First-principles data

GaAl2BP4 [Pm, monoclinic] (+1% (001) biaxial strain) was studied in HSE06@PBE, where its calculated band-gap energy equals 1.61 eV. Within RPBE, CaPb [P4/mmm, tetragonal] (remark: doubtful: it includes the strain energy of another functional's geometry) is found to have an E_form of -0.46 eV atom⁻¹. Experimentally, it has a formation enthalpy of -119.7 kJ/mol. Cd2HgZnTe4 [P3m1] (P3m1 order with 30% unlike pairs) was studied in LDA (remark: doubtful: it includes the strain energy of another functional's geometry), where its E − E(P3m1 order, 20% unlike pairs) equals 0.379 meV atom⁻¹. BaCeNCl3 [Ima2, orthorhombic] (+2.4% (001) biaxial strain) was studied in PBE (remark: doubtful), where its directional harmonic mean hole mass ⟨1/mh*⟩⁻¹ equals 4.610 m0. Within GW (G0W0@PBE), Li3N [P6/mmm] (+1.5% biaxial strain in the (10-10) plane) is found to have a calculated direct gap Eg,dir of 1.899 eV. Within PET-MAD-S 1.6 (machine-learned potential), SiO2 [P1, triclinic] (+1% (001) biaxial strain) is found to have an E_strained − E_unstrained of 1.064 meV atom⁻¹ and a mean in-plane stress (negative in compression) of 1.017 GPa. Sc2GaN3 [P-3m1, trigonal] was studied in LDA (remark: without LO-TO splitting), where its highest optical phonon frequency at Γ equals 666 cm^-1. Within PBE, NbCrSi [P-62m, hexagonal] (uniaxial [11-20] strain of +0.8%) is found to have a near-Fermi-level density of states (DOS, window half-width ≈ 0.2 eV) of 0.550 states/eV per atom, an E_strained − E_unstrained of 0.659 meV atom⁻¹ and a uniaxial normal stress (compression negative) of 2.096 GPa. Within PBE, B2 TiAu is found to have a total magnetic moment per atom of 0.49 μB/atom. Within PW91, Zr3Sn [Fm-3m, cubic] (in the Ti3Sn lattice) is found to have a near-Fermi-level density of states (DOS, window half-width ≈ 0.2 eV) of 1.067 states/eV per atom and a mean carrier speed at the Fermi energy of 3.088 10⁵ m/s. GaAlPSb [R3m, rhombohedral] was studied in MACE-MPA-0 (machine-learned potential), where its Hill shear modulus equals 29.60 GPa, its E_VRH equals 77.13 GPa, its C11 equals 108.9 GPa, its C12 equals 45.40 GPa, its C13 equals 39.59 GPa and its C33 equals 120.0 GPa. CrMnSi2 [P2_1, monoclinic] (uniaxial [010] strain of +1%) was studied in PBE, where its total magnetic moment per atom equals 0.53 μB/atom. WMo3N4 [P6_3mc, hexagonal] (+1% (0001) biaxial strain) was studied in PET-MAD-S 1.6 (machine-learned potential), where its average volume per atom equals 10.2 Å³ per atom. Within rev-vdW-DF2, C [R-3m] (+0.8% biaxial strain in the (0001) plane) is found to have an E_strained − E_unstrained of 4.158 meV atom⁻¹ and a mean in-plane stress (negative in compression) of 9.290 GPa. Within SevenNet-0 (machine-learned potential), GaAlB2N4 [P3m1] is found to have a lowest q = 0 optical phonon frequency ν_opt (minus sign if imaginary) of 122.7 cm^-1. Ta4AlGeC2 [P-6m2] was studied in AM05, where its average volume per atom equals 14.0 Å³ per atom. Pt2Pd2GeSi3 [Pm, monoclinic] was studied in PET-OMAD-S (machine-learned potential), where its lowest q = 0 optical phonon frequency ν_opt (minus sign if imaginary) equals 61.95 cm^-1. Within PBE, GeBiSbTe4 [I-4m2, tetragonal] is found to have an E_form of -0.02 eV atom⁻¹. beta-quartz GeO2 was studied in PET-OMAD-S+D3(BJ) (machine-learned potential), where its average volume per atom equals 16.2 Å³ per atom. Experiment gives GeO2 (P42/mnm) a volume of 9.26 Å³/atom (diffraction). TaNbP2 [Imm2] was studied in SevenNet-0 (machine-learned potential), where its E_form equals -0.93 eV atom⁻¹. Ti [Fm-3m, cubic] was studied in LDA, where its calculated density equals 4.970 g cm⁻³, its mean NN distance equals 2.828 Å, its lattice parameter a equals 3.999 Å and its mean distance d_avg of the 12 nearest atoms from the Ti site equals 2.828 Å. Experiment gives Ti (P63/mmc) a density of 4.5 g/cm³ (298 K). Experiment gives Ti (fcc, Fm-3m) a = 4.116 Å (film, nanostructure, nanocrystalline, ECR plasma sputtered on NaCl, X-ray and electron diffraction). In4Al3GaSe12 [R3] was studied in PBEsol (remark: doubtful: it includes the strain energy of another functional's geometry), where its E_form equals -0.56 eV atom⁻¹. SbSCl [Pnma, orthorhombic] was studied in PBE+D3(BJ), where its calculated density equals 4.248 g cm⁻³, its mean NN distance equals 2.613 Å, its lattice parameter a equals 7.839 Å, its lattice constant b equals 3.863 Å, its c-axis lattice parameter equals 9.773 Å and its mean distance d_avg of the 2 nearest atoms from the Cl site equals 2.807 Å. Within LDA, TiSi3C4 [P3m1, trigonal] is found to have a directional harmonic mean hole mass ⟨1/mh*⟩⁻¹ of 0.588 m0.